Computed values

gamma-Si3N4 in Fd-3m / r²SCAN / E_form: -1.12 eV per atom; vs lab value: formation enthalpy = -776 kJ/mol, or -1.149 eV/atom (powder, oxide melt drop solution calorimetry)
La2ScAlO6 in I4/m / PBE (remark: doubtful: it includes the strain energy of another functional's geometry) / E_form: -3.46 eV per atom